{"compound": "Ni2AsSe2", "system": "isolated sheet, bilayer, 0° twist, Se atop Se", "method": "HSE06+D3(BJ)", "calculated band gap [eV]": 0.00}
{"compound": "AgGaS2", "space_group": "P-4m2", "experiment": "AgGaS2 (I-42d): volume 21.30 Å³/atom (diffraction)", "method": "DFT-r2SCAN", "volume per atom [Å³/atom]": 21.4}
{"compound": "PuRh3B2", "space_group": "No. 191", "method": "DFT (LDA)", "DOS near EF (about ±0.4 eV) [states/eV per atom]": 1.197, "spin polarisation of the electronic states near the Fermi level [%]": 70.02, "largest on-site spin moment [μB]": 5.105}
{"compound": "V2Ni3Pd3", "space_group": "No. 47", "system": "superlattice, 1/1 stacking", "method": "BEEF-vdW", "DOS near EF (about ±0.4 eV) [states/eV per atom]": 0.953, "spin polarisation of the electronic states near the Fermi level [%]": 11.23, "largest on-site spin moment [μB]": 0.560}
{"compound": "HfTiNi3CuGa2", "space_group": "No. 156", "system": "superlattice, 1/1 stacking", "method": "DFT-r2SCAN", "volume per atom [Å³/atom]": 13.8}
{"compound": "W6SnPb", "space_group": "No. 200", "system": "superlattice, 1/1 stacking", "method": "optPBE-vdW", "E_f [eV per atom]": 0.64}
{"compound": "Ge", "space_group": "P43212", "experiment": "volume 20.45 Å³/atom (diffraction)", "method": "DFT-r2SCAN", "volume per atom [Å³/atom]": 20.9}
{"compound": "TaMnO2F4", "space_group": "No. 123", "system": "superlattice, 1/1 stacking", "method": "SCAN+rVV10", "remark": "doubtful: it includes the strain energy of another functional's geometry", "E_f [eV per atom]": -2.83}
{"compound": "La2VWN4", "space_group": "No. 123", "system": "superlattice, 1/1 stacking", "method": "PBEsol+DMFT", "calculated band gap [eV]": 0.00}
{"compound": "LaZr2Pd2", "space_group": "No. 139", "method": "DFT-r2SCAN", "E_f [eV per atom]": -0.50}
{"compound": "Ca2MgH6", "space_group": "No. 164", "method": "DFT-PBEsol", "remark": "doubtful", "CBM effective mass [mₑ]": 0.43}
{"compound": "CsScO2", "space_group": "No. 166", "method": "DFT-PBEsol", "C33 [GPa]": 207.9, "C44 [GPa]": 33.98, "max. Γ phonon freq. (computed cell) [1/cm]": 496.4, "ν_VRH": 0.263, "isotropic aggregate VP [km s⁻¹]": 5.690, "isotropic aggregate VS [km s⁻¹]": 3.226}
{"compound": "ordered Mg0.5Cd0.5At2", "space_group": "No. 17", "system": "superlattice, 2/2 stacking", "method": "DFT-HSE06", "ρ [g/cc]": 5.565, "average nearest-neighbour interatomic distance [Å]": 2.863, "cell parameter a [Å]": 6.881, "b-axis lattice constant [Å]": 12.29, "lattice parameter c [Å]": 6.891, "average distance from Mg to its 4 nearest neighbors [Å]": 2.844}
{"compound": "YLuLa6O2", "space_group": "No. 123", "system": "superlattice, 1/1 stacking", "method": "DFT-HSE06", "volume per atom [Å³/atom]": 27.9}
{"compound": "ordered PbSi2.5Ge2.5", "space_group": "No. 2", "system": "superlattice, 2/2 stacking", "method": "DFT-r2SCAN", "average distance from Si to its 4 nearest neighbors [Å]": 2.449}
{"compound": "Cd2Ti4SiC", "space_group": "No. 10", "system": "superlattice, 1/1 stacking", "method": "PET-OMAD-S (machine-learned potential)", "volume per atom [Å³/atom]": 16.6}
{"compound": "Cu2GeTeSe2", "space_group": "No. 36", "method": "DFT-PBEsol", "E_f [eV per atom]": -0.16}
{"compound": "Sr2CdNBi", "space_group": "No. 123", "method": "AM05", "calculated band gap [eV]": 0.00}
{"compound": "In4HgSeTe2", "space_group": "No. 10", "method": "DFT-PBEsol", "volume per atom [Å³/atom]": 27.1}
{"compound": "ordered ZrTe0.5Se0.5", "space_group": "No. 26", "method": "MS-PBEl", "remark": "doubtful: it includes the strain energy of another functional's geometry", "E_f [eV per atom]": -1.07}
{"compound": "Rb2CuAuC4", "space_group": "No. 123", "system": "superlattice, 1/1 stacking", "method": "DFT-r2SCAN", "remark": "doubtful", "hole effective mass (harmonic mean over directions) [mₑ]": 0.859}
{"compound": "Nb3S", "space_group": "Pm-3n", "method": "DFT-HSE06", "volume per atom [Å³/atom]": 15.8}
{"compound": "Sr2La2CoRh", "space_group": "No. 12", "system": "superlattice, 2/2 stacking", "method": "DFT-r2SCAN", "average distance from Co to its 2 nearest neighbors [Å]": 2.516, "average distance from Rh to its 2 nearest neighbors [Å]": 2.833}
{"compound": "Pt2Mo-type VNi2", "space_group": "Immm", "experiment": "volume 11.57 Å³/atom (diffraction)", "method": "PET-OMat-S (machine-learned potential)", "volume per atom [Å³/atom]": 11.4}
{"compound": "ZrCuSiAs-type LaZnAsO", "space_group": "No. 129", "method": "DFT-PBEsol", "E_f [eV per atom]": -1.92}
{"compound": "MgZnC3", "space_group": "P2/c", "system": "2 + 2 superlattice", "method": "PET-OMat-S (machine-learned potential)", "E_f [eV per atom]": 0.33}
{"compound": "PbAt2", "system": "sheet", "method": "rev-vdW-DF2", "CBM depth below vacuum [eV]": 4.03}
{"compound": "CsBaSb", "space_group": "P63/mmc", "method": "HSEsol", "CBM effective mass [mₑ]": 0.26}
{"compound": "ZnSnTe2", "space_group": "No. 166", "system": "superlattice, 1/1 stacking", "method": "SCAN", "DOS near EF (about ±0.4 eV) [states/eV per atom]": 0.286}
{"compound": "CaAu2Sn2", "space_group": "No. 12", "method": "optB88-vdW", "DOS near EF (about ±0.4 eV) [states/eV per atom]": 0.368}
{"compound": "A15 Mo3Ir", "method": "PET-MAD-S 1.6 (machine-learned potential)", "E_f [eV per atom]": -0.09}
{"compound": "ordered ZnSe0.5S0.5", "space_group": "No. 115", "system": "superlattice, 1/1 stacking", "method": "DFT-PBEsol", "hole effective mass (harmonic mean over directions) [mₑ]": 0.295}